Task: estimate the r2SCAN result for a zinc substitutional on indium (ZnIn) in monoclinic lithium indium diphosphate (#4) (1/4 substitution).
Answer: lattice constant a 4.876 Å, lattice constant b 8.404 Å, lattice constant c 7.105 Å, mean distance from the doped site to its 6 nearest neighbours 2.071 Å and change in volume per atom -1.405 %

Q: What does r2SCAN+rVV10 give for galena (lead sulfide)?
A: The lattice constant a is 5.947 Å, the density is 7.557 g/cm³, the mean distance to the nearest neighbour is 2.973 Å and the mean distance from Pb to its 6 nearest neighbours is 2.973 Å.
Measurements on it find a = 5.93 Å (rock salt, 298 K) and a density of 7.5973 g/cm³ (cubic).

Task: estimate the r2SCAN result for hexagonal Sr$_{6}$PtBi$_{2}$ (#189).
Answer: lattice constant a 8.887 Å and lattice constant c 4.810 Å

Task: estimate the r2SCAN result for a lithium substitutional on copper (LiCu) in monoclinic KH$_{3}$Cu$_{2}$S$_{2}$O$_{10}$ (#12) (1/4 substitution).
Answer: lattice constant a 8.922 Å, lattice constant b 6.226 Å, lattice constant c 7.558 Å, mean distance from the doped site to its 4 nearest neighbours 2.062 Å and change in volume per atom -0.807 %

Q: What does r2SCAN give for Bi substituting for Ge (4-fold site) in Ge3N4 (I41/amd) (1 in 12)?
A: The lattice constant a is 5.914 Å, the lattice constant c is 8.393 Å, the mean distance from the doped site to its 4 nearest neighbours is 2.149 Å and the change in volume per atom is 5.578 %.

Task: estimate the r2SCAN result for tetragonal Hf$_{2}$TaIr (#123).
Answer: lattice constant a 3.265 Å and lattice constant c 6.956 Å

Q: What does r2SCAN give for a manganese substitutional on nickel (MnNi) (4-fold site) in tetragonal Y$_{2}$RuNi$_{3}$Si$_{4}$ (#115) (1/12 substitution)?
A: The lattice constant a is 3.954 Å, the lattice constant c is 9.673 Å, the mean distance from the doped site to its 4 nearest neighbours is 2.431 Å and the change in volume per atom is 0.668 %.

Q: What does r2SCAN give for a cadmium substitutional on tin (CdSn) (7-fold site) in orthorhombic Pt$_{3}$Sn$_{2}$ (#63) (1/12 substitution)?
A: The lattice constant a is 3.817 Å, the lattice constant b is 12.55 Å, the lattice constant c is 7.876 Å, the mean distance from the doped site to its 7 nearest neighbours is 2.756 Å and the change in volume per atom is -0.207 %.

Task: estimate the r2SCAN result for a gold substitutional on rhodium (AuRh) in cubic IrRh$_{3}$ (#221) (1/24 substitution).
Answer: lattice constant a 3.821 Å, mean distance from the doped site to its 12 nearest neighbours 2.745 Å and change in volume per atom 0.793 %

Task: estimate the r2SCAN result for a sulfur substitutional on oxygen (SO) in trigonal BaCuO$_{6}$I (#149) (S doping level: 2.08%).
Answer: lattice constant a 5.173 Å, lattice constant c 5.818 Å, mean distance from the doped site to its 2 nearest neighbours 2.336 Å and change in volume per atom 1.112 %

Q: What does PBEsol give for orthorhombic MgVO$_{3}$ (#63)?
A: The lattice constant a is 5.235 Å, the lattice constant b is 10.14 Å, the lattice constant c is 5.219 Å, the density is 2.954 g/cm³, the mean distance to the nearest neighbour is 1.824 Å and the mean distance from Mg to its 5 nearest neighbours is 2.025 Å.

Task: estimate the r2SCAN result for a palladium substitutional on platinum (PdPt) (next to 1 Au and 11 Pt) in tetragonal Pt$_{8}$Au (#139) (1/24 substitution).
Answer: lattice constant a 8.384 Å, lattice constant c 3.970 Å, mean distance from the doped site to its 12 nearest neighbours 2.790 Å and change in volume per atom -0.117 %

Task: estimate the r2SCAN+D3(BJ) result for orthorhombic CdSn$_{7}$O$_{8}$ (#38).
Answer: lattice constant a 3.775 Å, lattice constant b 7.632 Å and lattice constant c 18.98 Å

Q: What does r2SCAN give for a strontium substitutional on magnesium (Sr$_{Mg}$) in tetragonal MgVO$_{2}$ (#141) (1/8 substitution)?
A: The lattice constant a is 6.131 Å, the lattice constant c is 8.597 Å, the mean distance from the doped site to its 6 nearest neighbours is 2.300 Å and the change in volume per atom is 5.190 %.

Task: estimate the r2SCAN result for AgCu4In (F-43m).
Answer: lattice constant a 6.968 Å

Q: What does r2SCAN give for tetragonal RhPtNi$_{2}$Ge$_{2}$ (#99)?
A: The lattice constant a is 3.583 Å and the lattice constant c is 6.194 Å.

Q: What does r2SCAN give for Hg substituting for In in In2Ga3As4Sb (F222) (1 in 6)?
A: The lattice constant a is 5.860 Å, the lattice constant b is 5.865 Å, the lattice constant c is 30.30 Å, the mean distance from the doped site to its 4 nearest neighbours is 2.684 Å and the change in volume per atom is -0.419 %.

Q: What does r2SCAN give for Al substituting for Zn (next to 1 Se and 3 Te) in MgZn3Se2Te2 (P3m1) (1 in 12)?
A: The lattice constant a is 4.229 Å, the lattice constant c is 13.99 Å, the mean distance from the doped site to its 4 nearest neighbours is 2.599 Å and the change in volume per atom is 1.228 %.

Task: estimate the r2SCAN result for tetragonal Sc$_{6}$InAlN$_{8}$ (#111).
Answer: lattice constant a 4.845 Å and lattice constant c 9.615 Å

Task: estimate the r2SCAN result for rhombohedral PtPd$_{2}$Te$_{6}$ (#148).
Answer: lattice constant a 7.039 Å, lattice constant c 15.94 Å, density 8.546 g/cm³, mean distance to the nearest neighbour 2.708 Å and shortest distance between two atoms 2.705 Å

Task: estimate the r2SCAN result for wolframite nickel tungstate (remark: not the ground state).
Answer: lattice constant a 4.583 Å, lattice constant b 5.661 Å, lattice constant c 4.903 Å and β of the conventional cell 90.16 °
Experiment gives it a = 4.599, b = 5.661, c = 4.907 Å (powder, on the paper's own axes).

Q: What does HSE06 give for P substituting for O (site 2 of 3) in CsLi2H3O3 (P21/m) (4.17% P)?
A: The lattice constant a is 7.226 Å, the lattice constant b is 5.237 Å, the lattice constant c is 6.491 Å, the mean distance from the doped site to its nearest neighbour is 1.418 Å and the change in volume per atom is 7.947 %.

Q: What does HSE06 give for orthorhombic Mg$_{2}$AgInS$_{4}$ (#42)?
A: The lattice constant a is 8.203 Å, the lattice constant b is 8.207 Å, the lattice constant c is 11.24 Å, the density is 3.507 g/cm³, the mean distance to the nearest neighbour is 2.471 Å and the mean distance from In to its 4 nearest neighbours is 2.466 Å.

Q: What does r2SCAN give for tetragonal magnesium germanium phosphide (#115)?
A: The lattice constant a is 3.846 Å and the lattice constant c is 5.920 Å.